Calculated properties

crystal; space group; case; measured; theory; remark; intrinsic resistivity at 300 K [μΩ·cm]
Mo₃Ni; Pm3̄m; -; -; DFT-r2SCAN; -; 12.4
NbWC; Pmn21; on the lattice of VWC; -; DFT-PBEsol; -; 11.6
ordered PdGe₀.₅Si₀.₅; Pmm2; -; -; DFT-PBEsol; -; 12.2
Ni3C; P6322; -; -; DFT-PBEsol; -; 15.4
L12 Zr₃Al; -; -; resistivity 93 μΩ cm (293 K); DFT-r2SCAN; -; 36.4
AuIn2; Fm-3m; -; resistivity 6.3 μΩ cm (273 K); DFT-r2SCAN; -; 7.9
AlB2-type yttrium diboride; P6/mmm; [112̄0] axis strained by +2%, remaining dimensions unchanged; unstrained YB2 (P6/mmm): resistivity 39 μΩ cm (298 K); DFT-PBEsol; -; 13.8
IrCu; P6̄m2; -; -; DFT-r2SCAN; -; 23.0
HfNbC₂; P4/nmm; SL with (m, n) = (2, 2); -; DFT-PBEsol; -; 34.7
TiNbMo₂; Fm3̄m; -; -; DFT-PBEsol; -; 11.5
HfMoN₂; P6̄m2; -; -; DFT-r2SCAN; doubtful; 137.6
iridium; -; under 5 GPa pressure; Ir (Fm-3m) at ambient pressure: resistivity 5.3 μΩ cm (293 K); DFT-PBEsol; -; 4.0
L12 MgAg₃; -; biaxial ε_∥ = -2.4%, (001) plane; -; DFT-PBEsol; doubtful: the k-mesh, or the interpolation on it, may be too coarse; 3.0
purple plague (AuAl₂); Fm3̄m; -; resistivity 8 μΩ cm; DFT-PBEsol; -; 5.7
Ta₂HfC₃; I4/mmm; -; -; DFT-PBEsol; -; 17.9
OsO2; P42/mnm; -1.5% biaxial strain in the (110) plane; unstrained OsO2 (P42/mnm): resistivity 60 μΩ cm (single crystal, 300 K, approximate); DFT-PBEsol; -; 36.5
hcp rhenium; P6₃/mmc; biaxial ε_∥ = +1.2%, (0001) plane; unstrained Re (hcp, P63/mmc): resistivity 19.3 μΩ cm (293 K); DFT-r2SCAN; -; 20.2
famatinite (Cu₃SbS₄); -; -; -; DFT-PBEsol; doubtful; 77.4
Lu; P63/mmc; -; resistivity 58.2 μΩ cm (hcp, 298 K); DFT-r2SCAN; -; 51.2
diyttrium carbide; R3̄m; [0001] axis strained by +3%, remaining dimensions unchanged; unstrained Y2C (R-3m): resistivity 217 μΩ cm (polycrystal, 300 K); DFT-PBEsol; -; 43.4
copper; -; biaxial ε_∥ = -0.8%, (001) plane; unstrained Cu (Fm-3m): resistivity 1.678 μΩ cm (polycrystal, 293 K, handbook value); DFT-r2SCAN; -; 1.7
gold; -; biaxial ε_∥ = -1.5%, (110) plane; unstrained Au (fcc, Fm-3m): resistivity 2.2 μΩ cm (300 K); DFT-PBEsol; -; 2.3
TaMo; Pm3̄m; in the unit cell of WMo; -; DFT-r2SCAN; -; 3.7
strontium monosilicide; Cmcm; -; -; DFT-PBEsol; -; 38.4